Computed values

compound & symmetry & theory & cell volume per atom [Å^3/atom] & experiment \\
\hline
intermetallic Ti$_{2}$Nb$_{3}$Ru & P6$_{3}$/mmc & r2SCAN & 17.8 & - \\
Hf$_{2}$Se$_{3}$S$_{3}$ & Pm & r2SCAN+rVV10 & 22.4 & - \\
strontium calcium oxide (SrCaO$_{2}$) & R-3m & r2SCAN & 15.4 & - \\
MnF2 & Pbcn & r2SCAN+U & 12.9 & MnF2 (P42/mnm): volume 13.11 Å³/atom (diffraction) \\
BiGaGeO$_{5}$ & C2/c & r2SCAN & 12.2 & - \\
yttrium copper sulfide (YCu$_{3}$S$_{3}$) & R-3 & r2SCAN & 17.5 & - \\
C40 tantalum disilicide & P6$_{2}$22 & r2SCAN & 14.4 & volume 14.47 Å³/atom (diffraction) \\
Li$_{8}$GeO$_{6}$ & P6$_{3}$cm & r2SCAN & 9.2 & volume 9.37 Å³/atom (diffraction) \\
B11 TiCu & - & r2SCAN & 14.1 & volume 14.22 Å³/atom (diffraction) \\
Sb3O4Cl & P2/c & r2SCAN & 18.3 & - \\
gallium vanadium oxide (GaVO$_{3}$) & Cmcm & r2SCAN+U & 10.1 & - \\
α-NaFeO2-type potassium bismuth disulfide & - & r2SCAN+rVV10 & 26.8 & volume 27.18 Å³/atom (293 K, diffraction) \\
AgS$_{2}$O$_{7}$ (silver(II) pyrosulfate) & P-1 & r2SCAN & 15.2 & - \\
MnV$_{2}$Se$_{2}$S$_{2}$ & C2/m & r2SCAN & 18.5 & - \\
Sc$_{3}$SbTe$_{2}$ & Immm & r2SCAN+rVV10 & 25.2 & - \\
defect chalcopyrite HgAl$_{2}$Se$_{4}$ & I-4 & r2SCAN & 26.1 & volume 24.99 Å³/atom (diffraction) \\